Relaxed structures from a DFT study of Sr on Sn's site in SnO2 (P42/mnm)

They can include metastable forms and reference structures, such as a clean host or a free molecule. Learned potentials proposed many of the starting structures, and made any amorphous part.

A periodic cell (O48Sn23Sr, charge +1, net moment 3 μB), relaxed in DD-RSH-CAM:
72
Lattice="9.5187 0 0 0 9.5187 0 0 0 9.6027" pbc="T T T"
O 1.449 6.249 0.016
O 3.272 8.069 0.017
O 3.818 0.937 1.578
Sn 7.131 2.393 1.638
O 0.935 3.816 1.581
O 5.675 3.808 1.602
O 3.878 5.598 1.629
O 8.587 5.642 1.605
Sn 2.503 7.016 1.605
Sn 7.07 7.075 1.601
O 5.65 8.595 1.61
Sn 2.487 2.49 1.675
O 8.544 1.035 1.814
O 1.046 8.513 1.898
Sn 4.759 0.004 3.206
O 1.494 1.462 3.172
O 6.162 1.5 3.242
O 8.013 3.352 3.249
Sn 4.834 4.734 3.23
Sn 9.504 4.752 3.206
O 1.494 6.16 3.176
O 6.234 6.214 3.223
O 3.346 8.023 3.179
O 8.079 8.052 3.167
Sn 9.421 0.112 3.28
O 3.344 3.319 3.263
O 0.945 8.594 4.715
O 3.809 0.896 4.805
Sn 2.362 2.359 4.799
Sn 7.121 2.39 4.832
O 0.898 3.807 4.793
O 5.693 3.859 4.838
O 3.86 5.692 4.759
O 8.626 5.711 4.804
Sn 2.392 7.119 4.766
Sn 7.176 7.173 4.799
O 5.714 8.623 4.793
O 8.597 0.942 4.882
O 3.321 3.343 6.335
O 3.351 8.014 6.35
Sn 0.116 9.417 6.318
O 1.466 1.49 6.425
O 6.159 1.495 6.421
O 8.023 3.347 6.417
Sn 0.007 4.757 6.392
Sn 4.734 4.833 6.368
O 1.499 6.163 6.357
O 6.216 6.233 6.375
O 8.056 8.076 6.431
Sn 4.755 9.502 6.392
O 8.509 1.051 7.684
O 1.032 8.547 7.792
Sn 2.493 2.483 7.923
O 3.821 0.933 8.017
Sn 7.016 2.505 7.992
O 0.939 3.813 8.019
O 5.598 3.878 7.97
O 8.596 5.644 7.988
O 3.807 5.676 7.995
Sn 2.391 7.132 7.961
Sn 7.08 7.066 7.997
O 5.648 8.586 7.992
O 6.254 1.445 9.582
O 1.584 1.572 9.601
O 3.33 3.329 9.6
O 8.072 3.267 9.58
Sn 4.746 4.749 9.6
Sn 9.51 4.773 9.6
O 6.137 6.138 9.6
O 7.878 7.865 9.601
Sr 9.409 9.433 9.596
Sn 4.777 9.506 9.601
